## chalcopyrite CuTlSe2, (110) facet, 4.1 Å film
r²SCAN results
E_vac − E_CBM: 4.61 eV

## La1 O1 (space group Fm-3m), (110) facet, 9.0 Å film
PBE results
vacuum work function: 2.37 eV

## C2 Ge1 Si2 Sn1 (space group P3m1), (11-20) facet, 7.0 Å film
PBEsol results
surface energy σ: 1.05 J m-2

## Hf1 N2 Nb1 (space group P3m1), neutral niobium vacancy defect, 36-atom cell
PBE results
average outward displacement of the defect's nearest neighbors: 0.111 angstrom
maximum atomic displacement in the host lattice: 0.129 angstrom

## Bi1 Co1 Ti1 (space group F-43m), (110) facet, 10.5 Å film
PBEsol results
surface energy σ: 1.64 J m-2

## PdPtSn8 (space group C222)
r²SCAN results
formation energy from the elements: -0.18 eV atom⁻¹

## Nb3 Ru4 Ta1 (space group Cmmm)
RPBE results
remark: doubtful: it includes the strain energy of another functional's geometry
formation energy from the elements: -0.29 eV atom⁻¹

## As1 Fe1 Na1 (space group P4/nmm), (100) facet, 7.7 Å film
PBEsol results
remark: doubtful
mean nearest-neighbour distance: 2.462 angstrom
slab thickness between the outermost nuclei: 6.847 angstrom
minimum distance between any two atoms: 2.243 angstrom

## As1 In6 Sb5 (space group P-4m2), neutral indium vacancy defect (site 1 of 3), 24-atom cell
PBE results
average outward displacement of the defect's nearest neighbors: -0.266 angstrom
maximum atomic displacement in the host lattice: 0.385 angstrom

## beta-LiPb (space group Pm-3m), (110) surface, 7.4 Å film
revPBE results
vacuum work function: 3.86 eV

## Ge1 S2 (space group P42/nmc)
PBE+D3(BJ) results
cell volume per atom: 21.9 A^3/atom
observed: Ge1 S2 (I-42d): volume 22.88 Å³/atom (diffraction)

## C3 Hf1 Nb1 Ta1 (space group Imm2)
PBEsol results
lattice constant a: 3.176 angstrom
length of lattice vector b: 4.495 angstrom
unit-cell edge length c: 9.531 angstrom
mass density: 11.92 g/cm3
mean nearest-neighbour distance: 2.234 angstrom
minimum distance between any two atoms: 2.225 angstrom